Simulation summary

formula; space group; system; lab value; method; remark; result
SiGe5N8; Pm; Sb substituting for Ge (site 5 of 5), 1 in 10; -; r2SCAN meta-GGA; -; "calculated largest gap near E_F 2.111 eV; calculated electronic gap between occupied and empty levels 0.000 eV"
InGaAlN3; P3m1; Ge substituting for Al, 1 in 4; -; PBE+D3; -; "calculated largest gap near E_F 0.442 eV; calculated electronic gap between occupied and empty levels 0.000 eV"
InAlO3; R32; -; -; DFT-LDA; -; "calculated largest gap near E_F 2.674 eV; calculated electronic gap between occupied and empty levels 2.674 eV"
MoTe2; -; W substituting for Mo in a sheet, 1 in 12; -; HSE06 hybrid DFT; -; "calculated largest gap near E_F 1.713 eV; calculated electronic gap between occupied and empty levels 1.713 eV"
NaCl-type tin selenide; -; -; SnSe (layered orthorhombic, Pnma): band gap 0.86 eV (298 K); HSE06 hybrid DFT; doubtful: the k-points may have missed a band edge, or a crossing of bands; "calculated largest gap near E_F 0.262 eV; calculated electronic gap between occupied and empty levels 0.262 eV"
wurtzite aluminum nitride; -; ε_biaxial = +1%, strain plane (0001); unstrained AlN (2H, P63mc): band gap 6.2 eV (direct); HSE06@PBE; -; "calculated largest gap near E_F 5.368 eV; calculated electronic gap between occupied and empty levels 5.368 eV"
B-Ta2O5; C2/c; N substituting for O (site 1 of 3), 5% N; undoped Ta2O5 (phase not stated): band gap 3.85 eV (crystalline); HSE06@PBE; -; "calculated largest gap near E_F 2.198 eV; calculated electronic gap between occupied and empty levels 1.521 eV; net spin magnetic moment per cell 1 μB; maximum spin magnetic moment on a single atom 0.254 μB"
CaF2; I4/mmm; under +1.5% of biaxial strain in the (001) plane; unstrained CaF2 (fluorite, Fm-3m): band gap 12.2 eV (low temperature); PBE0@PBE; -; "calculated largest gap near E_F 10.07 eV; calculated electronic gap between occupied and empty levels 10.07 eV"
gallium(II) sulfide; -; As-for-S substitution (As_S) in a sheet, site fraction 1/18; -; HSE06@PBE; -; "calculated largest gap near E_F 2.187 eV; calculated electronic gap between occupied and empty levels 0.784 eV; maximum spin magnetic moment on a single atom 0.187 μB"
Ge3Si5; R3m; -; -; DFT (PBE); -; "calculated largest gap near E_F 0.546 eV; calculated electronic gap between occupied and empty levels 0.546 eV"
GeSi3O8; Cmmm; neutral vacancy on the O sublattice (V_O) (site 2 of 3), 24-site supercell; -; HSE06@PBE; -; "calculated largest gap near E_F 4.255 eV; calculated electronic gap between occupied and empty levels 4.255 eV"
lanthanum oxide; C2/m; N-for-O substitution (N_O) (12-fold site), (11-20)-oriented, in-plane biaxial strain of -4.5%, 1 of 15 sites doped; undoped La2O3 (P-3m1): band gap 5.5 eV (optical edge); PBEsol+D3; -; "calculated largest gap near E_F 2.205 eV; calculated electronic gap between occupied and empty levels 0.169 eV"